[GGA-PBEsol] MoO9W2 [Cmmm], -2.25% biaxial strain parallel to (001): energy difference ΔE with respect to the unstrained lattice = 23.63 meV per atom, average in-plane normal stress (+ tensile, − compressive) = -11.26 GPa
[GGA-PBE] Ga3Sn5 [R-3m]: total density of states (TDOS) at E_F = 0.432 states/eV per atom
[MACE-MPA-0+D3(BJ) (machine-learned potential)] KLaO6Ru2 [Amm2], under biaxial strain of +4.5% in the (001) plane, other dimensions fixed (remark: without LO-TO splitting): top zone-centre optical mode = 477 1/cm
[WC+SOC] NbGe2 [I4/mmm], at 3 GPa: theoretical band gap = 0.00 eV; vs measured: NbGe2 (P6222) at ambient pressure: band gap 0 eV (a metal, no gap)